Calculated properties

At the DFT (LDA) level, Ba₂BiTaO₆ [R-3, rhombohedral] ((0001) in-plane biaxial strain of +1%) shows an electron effective mass m* of 0.47 m_e.
At the PET-OMAD-S (machine-learned potential) level, lead monoselenide [Fm-3m, cubic] (cell parameters taken from PbS) shows a longitudinal acoustic velocity (polycrystalline average) of 3.463 km/s, a polycrystalline transverse sound velocity of 1.655 km/s and a Debye temperature (elastic) of 187.7 K. When unstrained PbSe (Fm-3m) is measured, the longitudinal speed of sound is 3200 m/s (300 K, ultrasonic pulse-echo) and the transverse speed of sound is 1750 m/s (300 K, ultrasonic pulse-echo). When unstrained PbSe (rock-salt, Fm-3m) is measured, the Debye temperature is 141 K.
At the DFT-PBEsol level, TaSrSe₂ [P-6m2, hexagonal] (remark: doubtful) shows a Drude plasma frequency for light polarized along c of 0.746 eV and a c-axis resistivity scaling figure of merit (ρ0λ) of 274.1 10⁻¹⁶ Ω m².
At the DFT-PBEsol level, H₂PbMoO₆ [R-3, rhombohedral] (cell parameters taken from H₂SnMoO₆) shows a computed Eg^dir of 1.261 eV.
According to DFT-PBEsol, CePd₂Ga₂ [P4/nmm, tetragonal] ((110) in-plane biaxial strain of +0.75%) has a spin polarization P close to the Fermi level of 46.85 %, a max. atomic spin moment ms of 0.570 μB, an elastic strain energy of 0.160 meV per atom and a mean in-plane stress σ∥ (positive = tensile) of 0.406 GPa.
According to vdW-DF-C09, YGe₂TaO₆ [Fm-3m, cubic] (remark: doubtful: it includes the strain energy of another functional's geometry) has an E_f of -2.2 eV/atom.
At the PBE+D3(BJ) level, LiAg2Al [Fm-3m] shows a bulk modulus B0 of 88 GPa.
According to DFT-PBEsol, ZrSn₂N₄ [R3m, rhombohedral] has a V/N of 13 Å³ per atom.
According to TPSS, B1 scandium(III) nitride (-2.4% uniaxial deformation along [110]) has an electronic density of states near the Fermi level (within about 0.2 eV) of 0.022 states/eV per atom.
According to DFT-PBEsol, 15R-ZnS [R3m] has a cell length a of 3.785 Å, a c of 46.45 Å, a density of 4.210 g cm⁻³, an average nearest-neighbor distance of 2.319 Å, a shortest S–neighbor distance in the first coordination shell of 2.318 Å and a first-shell S bond distance (max.) of 2.324 Å. As measured, ZnS (R3m) has a = 3.82, c = 46.8 Å (15R, hexagonal axes). As measured, ZnS (phase not stated) has a density of 3980 kg/m³ (298 K).
According to WC, W4Ta3 [I4mm] has an electronic density of states near the Fermi level (within about 0.2 eV) of 0.753 states/eV per atom.
At the DFT-PBE level, delta-AuSn (-1% uniaxial deformation along [1-100]) shows an average strain perpendicular to the loading direction of 0.447 %.
According to DFT-PBE, SrSnRhO₄ [I4mm, tetragonal] has a computed VBM–CBM gap of 0.0 eV.
At the PET-OMat-S (machine-learned potential) level, ordered AsSbSe₀.₅S₀.₅Te₂ [Imm2, orthorhombic] shows a V/N of 28 Å³ per atom.
According to DFT (LDA), SnNiPF [P4/mmm] (at 12 GPa) has a V/N of 14 Å³ per atom.
At the DFT-r2SCAN level, rhombohedral tetraaluminium tricarbide [R-3m, rhombohedral] shows a computed Eg^dir of 2.388 eV.
At the DFT-HSE06 level, YSc₄N₅ [I4/m, tetragonal] shows a computed VBM–CBM gap of 1.0 eV.
At the DFT-PBEsol level, Mg₆O₅S [P2/m, monoclinic] (-0.75% uniaxial deformation along [010]) shows a first-shell Mg bond distance (max.) of 2.358 Å and an average strain perpendicular to the loading direction of 0.171 %.
According to DFT-HSE06, a freestanding sheet of ordered WSe₁.₅Te₀.₅ has a computed VBM–CBM gap of 1.9 eV.
According to DFT-PBE, C15 NbCr₂ ((001) in-plane biaxial strain of +2%) has a V/N of 14 Å³ per atom. In the lab, unstrained NbCr2 (Fd-3m) shows a volume of 14.13 Å³/atom (diffraction).
At the DFT-PBE level, HfZr3O8 [Pmmm] shows a first-shell O bond distance (max.) of 2.211 Å.
According to SevenNet-l3i5 (machine-learned potential), ordered CoGe₀.₂₅Si₀.₇₅ [R3, rhombohedral] has an E_f of -0.5 eV/atom.
According to PET-OMat-S (machine-learned potential), La₂RuCuSb₄ [P-4m2, tetragonal] has a bulk modulus B0 of 64 GPa.
At the EAM (force field) level, Fe₂Co₃Ni₃ [P-4m2, tetragonal] (remark: without LO-TO splitting) shows a highest phonon wavenumber at q = 0 (without LO–TO splitting) of 310 1/cm.